Simulation summary

SnS2 (Fd-3m), (001) surface, 10.6 Å film; PBE; ionization potential (IP) 6.00 eV; vs experimental value: SnS2 (2H polytype, hexagonal layered, P-3m1): ionisation energy = 6.44 eV (single crystal, (001) face, 300 K, XPS valence band and secondary electron cut-off)
hexagonal ReB2 (P63/mmc), S substituting for B, 1 in 16; PBEsol; substitutional energy 2.91 eV
(100) TiPtSiGe surface (Pmn21, orthorhombic), 3.6 Å film; PET-OMAD-S (machine-learned potential); surface energy per unit area 1.40 J/m2
W3MoO12 (P4, tetragonal), neutral W vacancy defect (site 2 of 3), 32-atom cell; PBEsol; largest atomic spin magnetic moment 0.891 μB
(010) Nb2Se3 surface (P21/m, monoclinic), 6.9 Å film; PBE; average nearest-neighbor distance 2.498 Å; separation of the film's two opposite outermost atomic planes 6.230 Å; shortest nearest-neighbor distance 2.417 Å
Mn2FeCo3Ni6 (Pmm2, orthorhombic), Li substitutional on Ni (site 5 of 6), 16.7% Li; WC; density of states N(E) averaged over approximately EF ± 0.4 eV 1.117 states/eV per atom; spin polarisation near the Fermi level -20.68 %; cell spin magnetic moment 15.93 μB; largest atomic spin magnetic moment 3.083 μB
CoNi3Al4 (Im-3m, cubic), neutral Ni antisite on the Al site, 32-atom cell; PBEsol; average outward relaxation of the first-neighbor shell around the defect 0.007 Å; maximum atomic displacement in the host lattice 0.049 Å
Ge2BiSbTe5 (Cm, monoclinic); PET-MAD-S 1.6 (machine-learned potential); lowest optical phonon frequency at Γ (imaginary shown as negative) -89.01 cm-1